Calculated properties

## Nb₄Ta₃ZrN₈ [P3m1, trigonal], at 12 GPa
PBE results
density of states within about 0.4 eV of the Fermi level: 0.226 states/eV per atom

## WTa₇C₆Si₂ [Cm, monoclinic], -0.8% uniaxial strain along [001]
MACE-MPA-0 (machine-learned potential) results
energy relative to the unstrained cell: 0.601 meV/atom
uniaxial stress, positive in tension: -1.884 GPa

## hexagonal CdS
PBEsol results
energy relative to the zinc blende structure: -1.66 meV/atom

## Ca₂KRbF₆ [Fm3̄m, cubic], +1% uniaxial strain along [001]
WC results
electron effective mass: 0.53 electron masses

## ordered MoGe₀.₅Si₁.₅ [Amm2, orthorhombic]
BLYP results
remark: without LO-TO splitting
highest zone-center phonon: 366 cm⁻¹

## AlGaNSb [P3m1, trigonal]
r2SCAN+rVV10 results
formation energy: 0.01 eV per atom

## CdO [P6₃mc, hexagonal]
HSE06 results
calculated band gap: 1.02 eV
experiment: CdO (Fm-3m): optical gap 2.5 eV

## Rh3Pb2Se2 [R-3m], at 8 GPa
SevenNet-0 (machine-learned potential) results
volume: 18.9 Å³ per atom

## FeCrNb₂ [P4/mmm, tetragonal]
PBEsol results
formation energy: -0.05 eV per atom

## Ni₄PtCoFe₂ [Pmm2, orthorhombic], +1.5% uniaxial strain along [010]
EAM (force field) results
energy relative to the unstrained cell: 0.701 meV/atom
uniaxial stress, positive in tension: 1.358 GPa

## AlWMo2 [P2/m]
r2SCAN results
density of states within about 0.2 eV of the Fermi level: 0.636 states/eV per atom
mean Fermi velocity: 4.366 10⁵ m/s

## Al₅YN₆ [R32, rhombohedral]
LDA results
volume: 10.7 Å³ per atom

## PdPt₄ [C2/m, monoclinic], -1% biaxial strain in the (001) plane
PBEsol results
density of states within about 0.2 eV of the Fermi level: 1.801 states/eV per atom
energy relative to the unstrained cell: 2.409 meV/atom
mean in-plane stress, positive in tension: -2.842 GPa

## ordered Ga₀.₇₅Al₀.₂₅N [P4̄3m, cubic], +3% biaxial strain in the (110) plane
GFN1-xTB (tight binding) results
energy relative to the unstrained cell: 13.46 meV/atom
mean in-plane stress, positive in tension: 5.391 GPa

## CdHg2SeTe2 [P3m1]
PBEsol results
density: 7.200 g/cm³
mean distance to the nearest neighbour: 2.735 Å
lattice constant a: 4.519 Å
lattice constant c: 11.06 Å
mean distance from the Hg site to its 4 nearest neighbours: 2.754 Å

## ordered Ge₀.₅Si₀.₅S₂ [I4̄, tetragonal]
SevenNet-l3i5 (machine-learned potential) results
elastic constant C44: 21.12 GPa
Poisson's ratio (Hill average): 0.223
longitudinal speed of sound in a polycrystal: 3.841 km/s
transverse speed of sound in a polycrystal: 2.294 km/s
elastic Debye temperature: 260.9 K

## NbZrSrBaO₆ [F4̄3m, cubic]
r2SCAN results
density of states within about 0.2 eV of the Fermi level: 0.217 states/eV per atom

## AlW₃C₂ [P6₃/mmc, hexagonal], -2.4% uniaxial strain along [0001]
PBEsol results
density of states within about 0.4 eV of the Fermi level: 0.632 states/eV per atom
energy relative to the unstrained cell: 6.580 meV/atom
uniaxial stress, positive in tension: -7.245 GPa

## AlGa₄InP₆ [R3, rhombohedral], +2% biaxial strain in the (0001) plane
RPBE results
calculated smallest direct gap: 1.150 eV

## CdSnS₂, two-dimensional (2D) nanosheet
PBE results
calculated band gap: 1.77 eV

## Sc₂CdS₄ [Aem2, orthorhombic]
MACE-MPA-0 (machine-learned potential) results
formation energy: -1.33 eV per atom

## Mn₂YRbO₆ [P6̄m2, hexagonal]
PBE results
formation energy: -1.90 eV per atom

## zinc-blende Si₀.₅Ge₀.₅, -2.25% biaxial strain in the (001) plane, other dimensions held
PBEsol results
remark: doubtful
energy relative to the unstrained cell: 13.82 meV/atom

## W₂InNaO₈ [P2/c, monoclinic], P2/c order with 100% unlike pairs
r2SCAN results
volume: 12.1 Å³ per atom
experiment: W2InNaO8 (P2/c): volume 12.27 Å³/atom (diffraction)